## CoK2O3 (space group #44)
r²SCAN+U results
net moment: 0.0 μB per atom

## Mg9Gd (space group #166)
PBE results
volume: 24 Å³ per atom

## CdPt2Ca5 (space group #140)
r2SCAN results
density: 5.24 g/cm³
energy above competing phases: -18 meV/atom
states at Fermi level: 0.48 per eV per atom

## Co7Lu2 (space group #166)
r2SCAN results
volume: 14 Å³ per atom

## ZnNa2SiTe4 (space group #125)
HSEsol results
volume: 27 Å³ per atom

## layered MnLi2O3
r2SCAN results
volume: 8 Å³ per atom
measured: volume 8.24 Å³/atom (diffraction)

## Fe2Sc3Si3 (space group #63)
PBE results
net moment: 0.0 μB per atom

## VO2 (vanadium(IV) oxide) (space group #61)
r²SCAN+U results
largest atomic moment: 0.81 μB
magnetisation: 0.38 T
lead of parallel spins over the best other order: 22.8 meV per magnetic atom

## GaZn2CuSe4 (space group #17)
r²SCAN+rVV10 results
volume: 22 Å³ per atom

## Ba2Au (space group Fm-3m)
r²SCAN+rVV10, for its lowest face results
surface energy: 0.38 J/m²
work function: 2.32 eV

## ThTl2Cl6 (space group #149)
r²SCAN+rVV10 results
net moment: 0.0 μB per atom

## CaBeC2O6 (space group #5), gap: HSE06
the Bethe-Salpeter equation (on r²SCAN's bands) results
binding energy of the lowest singlet exciton by the Bethe-Salpeter equation: 3.109 eV
height of the first bright exciton above the lowest singlet: 1555 meV
height of the lowest singlet exciton above the lowest triplet: 333.1 meV

## MgO (magnesium monoxide) (space group #225)
PBE results
shear modulus: 117 GPa
Young's modulus: 279 GPa
measured: shear modulus 132 GPa (298 K), Young's modulus 310 GPa (ceramic, typical value)

## Li2CoSiO4 (lithium cobalt orthosilicate) (space group #82), double counting: following, kelvin: 600
PBEsol+DMFT at 600 K results
magnetic ions' share of the states at the poorer edge of the gap by DMFT, taken as 0 if there is no gap or a wide band sets it: 85 %
mean lasting moment of the Co atoms by DMFT: 2.9 μB

## Cu3Li (space group #123)
PBEsol results
energy of formation: 0.0 eV per atom

## CuBr2 (copper dibromide) (space group #12)
r2SCAN results
shear modulus: 7 GPa
Young's modulus: 19 GPa